Simulation summary

the ruthenium rhodium phosphide RuRhP [F-43m] was studied in SCAN (remark: doubtful: it includes the strain energy of another functional's geometry), where its ΔHf equals -0.59 eV per atom. the molybdenum chromium aluminum carbide MoCr2AlC2 [P63/mmc] was studied in PET-OMat-S (machine-learned potential) (remark: without LO-TO splitting), where its ω_max(Γ) equals 633 cm⁻¹. intermetallic Ir3PtAl4 [R-3m] was studied in GGA-PBEsol, where its DOS near EF (about ±0.2 eV) equals 0.716 states/eV per atom. the aluminum bismuth sulfide AlBiS [Cmc21] was studied in vdW-DF, where its average volume per atom equals 29.7 Å^3/atom. Within BEEF-vdW, Lu2NO [R-3m] is found to have a DOS near EF (about ±0.2 eV) of 0.226 states/eV per atom and an average band velocity magnitude at EF of 8.383 10⁵ m/s. Within GGA-PBEsol, the strontium silver selenide SrAg2Se2 [C2/c] (remark: doubtful: it relaxed to a cell whose proportions differ from the given one's by over 8%) is found to have an average volume per atom of 24.1 Å^3/atom. Within HSE, Cs2Sr2PAs [P4mm] is found to have a computed band gap of 1.73 eV. Within HSE, the cesium sodium manganese hydride Cs2NaMnH6 [P-3m1] is found to have a total magnetic moment per atom of 0.20 Bohr magnetons per atom. Within GGA-PBEsol, intermetallic Mn5Ni [Pmmm] is found to have a DOS near EF (about ±0.2 eV) of 1.197 states/eV per atom. Within r²SCAN, intermetallic AuSn2Bi [P21/m] is found to have a DOS near EF (about ±0.2 eV) of 0.466 states/eV per atom. Mg3Cu2Zn2P4 [P-3m1] was studied in PET-OMat-S (machine-learned potential), where its average volume per atom equals 16.6 Å^3/atom. CuGePSe [R3m] was studied in GGA-PBEsol, where its DOS near EF (about ±0.2 eV) equals 0.182 states/eV per atom and its average band velocity magnitude at EF equals 4.126 10⁵ m/s. CB4Cl6O [R3m] was studied in HSE06+D3, where its unit cell dimension a equals 11.22 angstrom, its length of lattice vector c equals 7.609 angstrom, its density ρ equals 1.705 g/cc, its average nearest-neighbor distance equals 1.613 angstrom, its shortest C–X distance (X in the first shell) equals 1.132 angstrom and its d_max from C to its first coordination shell equals 1.132 angstrom. Experiment gives CB4Cl6O (R3m) a = 11.15, c = 7.586 Å (292 K, diffraction). Within LDA, intermetallic SrIn2 [P6/mmm] is found to have an average volume per atom of 27.4 Å^3/atom. Pb2CaNAs [P4/mmm] was studied in GGA-PBEsol, where its ΔHf equals -0.09 eV per atom. the scandium manganese silicide ScMnSi [P4/nmm] was studied in GGA-PBEsol, where its minimum optical phonon frequency ω_min at the Γ point (imaginary modes negative) equals 162.5 cm⁻¹.